First-principles data

Compound & Space group & System & Method & Remark & Result & measured \\
\hline
monoclinic TiAu$_{9}$ & C2/m, No. 12 & (010) slab, 6.0 Å film & PET-OMat-S (machine-learned potential) & - & specific surface energy 1.08 J m⁻² & - \\
Sc2MoO6 & P42/mnm & - & r²SCAN & - & calculated largest spacing between adjacent energy levels near the Fermi level 2.135 eV; calculated energy separation between the highest filled and lowest empty states 2.135 eV & - \\
Heusler MnCo$_{2}$Si & Fm$\bar{3}$m, No. 225 & W incorporated on the Mn sublattice, 1 in 8 & SCAN+rVV10 & - & density of states N(E) averaged over approximately E$_{F}$ ± 0.4 eV 0.252 states/eV per atom; spin polarisation of the electronic states near the Fermi level 98.71 %; total magnetization of the cell 39 μ_B; largest on-site spin moment 3.277 μ_B & - \\
monoclinic Y$_{2}$Pd$_{2}$Ga$_{3}$ & C2/m, No. 12 & neutral Pd vacancy, 28-atom cell, from the pure elements & vdW-DF-C09 & doubtful: it includes the strain energy of another functional's geometry & ΔE$_{f}$ 2.21 eV & - \\
tetragonal Ba$_{3}$GaO$_{5}$ & I4/mcm, No. 140 & neutral Ba vacancy (8-fold site), 36-atom cell & OFR2 & - & density of states N(E) averaged over approximately E$_{F}$ ± 0.4 eV 1.173 states/eV per atom & - \\
tetragonal VW$_{2}$B$_{2}$ & P4/mbm, No. 127 & neutral interstitial H, 30-atom cell & rev-vdW-DF2 & - & density of states N(E) averaged over approximately E$_{F}$ ± 0.4 eV 0.454 states/eV per atom & - \\
tetragonal RbCuFCl$_{2}$ & I4/mcm, No. 140 & - & LDA & - & density of states N(E) averaged over approximately E$_{F}$ ± 0.2 eV 0.203 states/eV per atom & - \\
NiAs-type PtSn & P63/mmc & W substituting for Pt, 1 in 16 & r²SCAN & - & unit-cell parameter a 4.150 Å; c lattice constant 5.475 Å; mean dopant–neighbour distance over the 8 closest atoms 2.755 Å; per-atom volume change ΔV/V$_{0}$ 0.630 % & - \\
PdZn7 & Fm-3m & Al substituting for Zn (next to 12 Zn), 1 in 28 & BEEF-vdW & - & density of states N(E) averaged over approximately E$_{F}$ ± 0.4 eV 0.290 states/eV per atom & - \\
hexagonal Sr$_{3}$PtGa$_{3}$Ge$_{2}$ & P$\bar{6}$2m, No. 189 & (10$\bar{1}$0) slab, 18.6 Å film & HSE & - & density of states N(E) averaged over approximately E$_{F}$ ± 0.2 eV 0.390 states/eV per atom & - \\
Zr$_{3}$Se$_{4}$ & - & (001) film, about 12 Å thick & BEEF-vdW & - & density of states N(E) averaged over approximately E$_{F}$ ± 0.2 eV 0.399 states/eV per atom & - \\
orthorhombic PrGeSi & Imma, No. 74 & - & rMS-RPBEl & - & density of states N(E) averaged over approximately E$_{F}$ ± 0.2 eV 1.034 states/eV per atom; spin polarisation of the electronic states near the Fermi level 61.71 %; largest on-site spin moment 2.012 μ_B & - \\
D019 Fe3Ge & P63/mmc & - & MS0 & - & density of states N(E) averaged over approximately E$_{F}$ ± 0.4 eV 0.529 states/eV per atom; spin polarisation of the electronic states near the Fermi level -7.26 %; largest on-site spin moment 2.262 μ_B & ordered moment 2 μB (hexagonal kagome, Mn3Sn type, for Fe) \\
monoclinic Co$_{4}$Ni$_{2}$Pt$_{3}$Cu & Cm, No. 8 & - & GGA-PBEsol & - & atomic volume 12.1 Å³/atom & - \\
tetragonal WRu$_{2}$Ga & P4/mmm, No. 123 & (110) slab, 4.2 Å film & TM & - & density of states N(E) averaged over approximately E$_{F}$ ± 0.2 eV 0.804 states/eV per atom & - \\
monoclinic ordered Cs$_{0.5}$K$_{0.5}$NaTe$_{0.25}$Se$_{0.75}$ & Pm, No. 6 & - & HSE & - & mixing energy relative to CsKNa$_{2}$Te$_{2}$ and CsKNa$_{2}$Se$_{2}$ in the P21/m structure 10.47 meV/atom & - \\
rhombohedral Ba$_{2}$SrCu$_{3}$As$_{3}$ & R32, No. 155 & - & r²SCAN & - & atomic volume 24.2 Å³/atom & - \\
monoclinic Sr$_{6}$IrRhC$_{6}$P$_{4}$N$_{2}$ & Pm, No. 6 & - & rVV10 & doubtful: it includes the strain energy of another functional's geometry & E$_{form}$ -0.43 eV/atom & - \\
cubic CrIr$_{7}$ & Fm$\bar{3}$m, No. 225 & Co incorporated on the Cr sublattice, 1 in 4 & HSE & - & density of states N(E) averaged over approximately E$_{F}$ ± 0.4 eV 0.587 states/eV per atom; spin polarisation of the electronic states near the Fermi level 13.45 %; largest on-site spin moment 2.892 μ_B & - \\
rhombohedral Mg$_{2}$Ga & R32, No. 155 & neutral interstitial B, 24-atom cell & HSEsol & - & density of states N(E) averaged over approximately E$_{F}$ ± 0.4 eV 0.324 states/eV per atom & - \\
tetragonal TiAl$_{2}$ & I4/mmm, No. 139 & neutral antisite Ti on the Al sublattice, 27-atom cell & rSCAN & - & density of states N(E) averaged over approximately E$_{F}$ ± 0.4 eV 0.586 states/eV per atom & - \\
MgSnFeF6 & C2 & (100) surface, 5.3 Å film & HSE12s & - & E$_{vac}$ − E$_{CBM}$ 1.92 eV & - \\
orthorhombic La$_{2}$Ni$_{2}$Au & Cmmm, No. 65 & (100) slab, 7.8 Å film & HSEsol & - & WF 3.20 eV & - \\
BaPdCuGa2 & P4/nmm & (110) surface, 10.9 Å film & r2SCAN+SOC & - & WF 3.18 eV & - \\
tetragonal Sc$_{4}$TiSb$_{5}$ & I4/mmm, No. 139 & (110) slab, 11.5 Å film & r²SCAN & - & WF 4.12 eV & - \\
ordered RuCl2.5I0.5 & Amm2, No. 38 & - & r2SCAN+D3(BJ) & - & density of states N(E) averaged over approximately E$_{F}$ ± 0.4 eV 0.680 states/eV per atom & - \\
tetragonal Hf$_{5}$VRu$_{4}$ & P4/mmm, No. 123 & (110) slab, 4.5 Å film & HSE & not the ground state; doubtful & calculated electronic band gap 0.00 eV & - \\
AgGa2Al3 & C2/m & (010) surface, 13.0 Å film & mBEEF & - & WF 4.30 eV & - \\
Hf3Ru2Pd & P4/mmm & (101) surface, 12.1 Å film & HISS & doubtful: it includes the strain energy of another functional's geometry & specific surface energy 2.45 J m⁻² & - \\
rhombohedral ordered Cd$_{0.4}$Hg$_{0.2}$Zn$_{0.4}$Se & R3m, No. 160 & (11$\bar{2}$0) slab, 4.2 Å film & HSE & - & specific surface energy 0.20 J m⁻² & - \\
monoclinic ZrV$_{6}$MnFe & Cm, No. 8 & - & GGA-PBEsol & - & atomic volume 13.1 Å³/atom & - \\
trigonal ordered In$_{0.5}$Ga$_{0.5}$Sb & P3m1, No. 156 & - & r²SCAN & - & unit-cell parameter a 4.472 Å; c lattice constant 7.400 Å; volumetric mass density 5.545 g cm⁻³; average nearest-neighbor distance ⟨d$_{NN}$⟩ 2.710 Å; mean bond length at the Ga site for 4-fold coordination 2.704 Å & - \\